Calculated properties

[r2SCAN+rVV10] Na4MoWO8 in F-43m: hole mass (harmonic mean over directions) = 6.972 m_e, energy of mixing from Na2WO4 and Na2MoO4 in the Fd-3m structure = -0.085 meV/atom
[GGA-PBEsol] AlGa₂Sb₂As in Cm, #8: mean distance from Sb to its 4 nearest neighbours = 2.631 Å, mean distance from As to its 4 nearest neighbours = 2.508 Å
[r²SCAN] Al₄Y₃LaO₁₂ in Im3̄m, #229 (remark: doubtful: the cell and its end members may not have kept one structure): energy of mixing from LaAlO3 and YAlO3 in the Pm-3m structure = 4.289 meV/atom
[PET-OMat-S+D3(BJ) (machine-learned potential)] HfSSe in P21/m, neutral Se vacancy, 24-atom cell, from the pure elements: formation energy = 3.11 eV
[GGA-PBE] AgKGeF₆ in F4̄3m, #216, Ge-site Al, 1/4 substitution (remark: doubtful): substitution energy = -2.26 eV
[SevenNet-l3i5 (machine-learned potential)] VNb₃C₂N₂ in P3m1, #156: elastic constant C44 = 83.06 GPa, Poisson's ratio (Hill average) = 0.330
[r2SCAN+D3(BJ)] Bi₂Sb₂S₃TeSe₂ in Pm, #6: density = 6.298 g/cm³, mean distance to the nearest neighbour = 2.811 Å, lattice constant a = 7.018 Å, lattice constant b = 4.058 Å, lattice constant c = 19.49 Å, β of the conventional cell = 97.74 °
[EAM (force field)] PtCuAl4 in I422: volume = 16.2 Å³ per atom
[DFT-LDA] ordered Ga₀.₁₂₅Al₀.₈₇₅ in R3̄m, #166: volume = 16.1 Å³ per atom
[GGA-PBEsol] (100) RbCsSe surface in P4/nmm, #129, 8.6 Å thick film: electron affinity = 1.78 eV
[HSE] (100) ordered Mg₀.₅Zn₀.₅Te surface in Pmn2₁, #31, 8.9 Å thick film: electron affinity = 3.05 eV
[PBE+U] ZnO in P4₂/mnm, #136, Zn-site Cu, 25% Cu-doped (remark: doubtful: the cell isn't fully relaxed): net spin moment of the cell = 1 μB, largest spin moment on one atom = 0.546 μB
[GGA-PBE] InP₃O₉ in Cc, #9: mean electron effective mass = 0.62 electron masses
[GGA-PBEsol] Al₄CuRu in R3̄m, #166, neutral Cu-on-Ru antisite defect, 24-atom simulation cell: density of states within about 0.4 eV of the Fermi level = 0.391 states/eV per atom
[EAM (force field)] theta-CuAl₂: volume = 15.8 Å³ per atom [experimental value: volume 14.96 Å³/atom (diffraction)]
[GFN1-xTB (tight binding)] ordered MoS₀.₇₅Se₁.₂₅ in P3m1, #156, S-site P (site 1 of 3), 11.1% P-doped (remark: doubtful: it relaxed to a cell whose proportions differ from the given one's by over 8%): calculated widest gap near the Fermi level = 0.515 eV, calculated gap between filled and empty levels = 0.000 eV